Ta₂C in #162 by DFT (PBEsol) → volume 13.6 Å³/atom; vs expt.: Ta2C (P-3m1): volume = 13.77 Å³/atom (293 K, diffraction)